Computed values

## VI2Br (C2/m)
r2SCAN+rVV10 results
theoretical E_gap: 0.28 eV

## Cu2MnGa (Fm-3m)
r2SCAN results
theoretical E_gap: 0.00 eV

## Cs4IBr3 (Pm-3m)
HSE06 results
theoretical E_gap: 5.19 eV

## Fe2CuSe4 (Pban)
r2SCAN+rVV10 results
theoretical E_gap: 0.00 eV

## Sr2AsBr (R-3m)
G0W0 with spin-orbit coupling results
theoretical E_gap: 2.50 eV

## AgI (Fm-3m)
HSE06 results
theoretical E_gap: 1.82 eV
experiment: AgI (phase not stated): band gap = 2.8 eV (298 K)

## LiNaGeF6 (R3)
an optimally tuned hybrid with spin-orbit coupling results
theoretical E_gap: 12.76 eV

## ThCs2TeO6 (Fm-3m)
HSE06 results
theoretical E_gap: 4.43 eV

## BiMgNa (P4/nmm)
r2SCAN+rVV10 results
theoretical E_gap: 0.74 eV

## NaBrF2 (I-42d)
HSE06 results
theoretical E_gap: 3.99 eV

## carborundum (Aem2)
PBE results
theoretical E_gap: 2.39 eV
experiment: SiC (4H, P63mc): band gap = 3.26 eV (300 K)

## PbB2F8 (C2/m)
HSE06 results
theoretical E_gap: 7.56 eV

## CoTe2 (P-3m1)
r2SCAN+rVV10 results
theoretical E_gap: 0.00 eV
experiment: CoTe2 (Pnnm): band gap = 0 eV (a metal, no gap)

## CdKBr3 (R3c)
HSE06 results
theoretical E_gap: 2.70 eV

## AlCrB2O6 (R-3)
r2SCAN+U results
theoretical E_gap: 3.47 eV

## ZnKH3 (Pm-3m)
HSE06 results
theoretical E_gap: 0.00 eV

## Ba3SeF4 (R-3m)
r2SCANh results
theoretical E_gap: 4.07 eV

## Fe3Ca2O3S2 (P4/mmm)
r2SCAN results
theoretical E_gap: 0.00 eV

## AgAlGeSe4 (I-4)
HSEsol results
theoretical E_gap: 2.44 eV
experiment: AgAlGeSe4 (phase not stated): band gap = 2.02 eV

## AlCo2Na3O6 (C2/m)
r2SCAN results
theoretical E_gap: 2.14 eV

## NaMoF6 (Fm-3m)
HSE06 results
theoretical E_gap: 2.18 eV

## Ir3CoFe4 (P4/mmm)
r2SCAN results
theoretical E_gap: 0.00 eV

## PtFeF6 (R-3)
r2SCAN+U results
theoretical E_gap: 0.99 eV

## K3O2H (R3c), start: HSE06
GW (G₀W₀@HSE06) results
theoretical E_gap: 4.48 eV

## ZnEuSiS4 (Ama2)
PBE results
theoretical E_gap: 0.43 eV

## lithium osmate (P321)
r2SCAN results
theoretical E_gap: 0.84 eV

## SnPtBr6 (R-3)
rev-vdW-DF2 results
theoretical E_gap: 0.81 eV

## rubidium tetrabromoaurate(III) (P21/c)
HSE06 with spin-orbit coupling results
theoretical E_gap: 2.38 eV

## OsNiLi2O6 (R3)
r2SCAN+rVV10 results
theoretical E_gap: 0.42 eV

## NOCl3 (P21/m)
HSE06 results
theoretical E_gap: 2.93 eV

## TiYCl7 (R3)
HSE06 results
theoretical E_gap: 2.70 eV

## tripotassium hexafluoroaluminate (Fm-3m)
an optimally tuned hybrid results
theoretical E_gap: 12.25 eV